Calculated properties

compound; symmetry; case; functional; remark; result; lab value
monoclinic MnFePt; #8; -; PET-OMat-S (machine-learned potential); doubtful; elastic Debye temperature 292.3 K; -
monoclinic ordered In0.25Ga0.75N; #8; -; DFT (PBEsol); -; theoretical smallest direct gap 0.986 eV; In0.25Ga0.75N (alloy, P63mc): band gap 2.55 eV (film, 105 nm, 295 K, optical transmission)
orthorhombic ZrSnSi2O8; #71; (001) plane strained biaxially by -1.5%; PW91; doubtful: it includes the strain energy of another functional's geometry; energy relative to the unstrained cell 20.48 meV/atom; -
hexagonal TiGeC2; #186; biaxially strained by +1.6% in the (0001) plane, cell otherwise fixed; GW (G0W0 from PBE); -; theoretical band gap 1.61 eV; -
NbTiReWS8; Pmm2; -; DFT (PBE); doubtful: it includes the strain energy of another functional's geometry; formation energy -0.89 eV per atom; -
tetragonal PbMnSe2; #141; -; DFT (LDA); -; magnetic moment 0.00 μB per atom; -
tetragonal Cs2LiAlI6; #123; -; hybrid DFT (HSE06); -; theoretical smallest direct gap 1.259 eV; -
rock-salt TiN; #225; [110]–[001] shear strain: +3.6%; GFN1-xTB (tight binding); -; "energy relative to the unstrained cell 3.915 meV/atom; shear stress 3.745 GPa"; -
orthorhombic Mo2Pd3; #63; -; EAM (force field); -; bulk modulus 147 GPa; -
tetragonal ordered Hf0.25Zr0.75O2; #115; (001) plane strained biaxially by +1.5%; GW (G0W0 from PBEsol); -; theoretical smallest direct gap 5.558 eV; -
orthorhombic ordered Hf0.25Zr0.75Si2; #38; -; optB88-vdW; -; density of states within about 0.4 eV of the Fermi level 0.251 states/eV per atom; -
cubic ZnTe; -; under 4 GPa pressure; GW (G0W0 from PBE); -; theoretical band gap 2.18 eV; ZnTe (F-43m) at ambient pressure: band gap 2.26 eV (bulk)
B1 NaI; -; under 2 GPa pressure; hybrid DFT (HSE06); -; theoretical smallest direct gap 4.997 eV; NaI (rock salt, Fm-3m) at ambient pressure: band gap 5.9 eV (mostly low-temperature values)
rhombohedral Sc2AlBiO6; #146; (0001) plane strained biaxially by -2%; DFT (PBEsol); -; theoretical smallest direct gap 2.911 eV; -
orthorhombic CdZn3S2Te2; #35; +1.5% strain along [001], no Poisson relaxation; DFT (r2SCAN); -; "mean distance to the nearest neighbour 2.482 Å; shortest distance from S to its first shell of neighbours 2.395 Å; longest distance from S to its first shell of neighbours 2.582 Å"; -
monoclinic MoPtTe4; #10; -; rev-vdW-DF2; -; density of states within about 0.2 eV of the Fermi level 0.674 states/eV per atom; -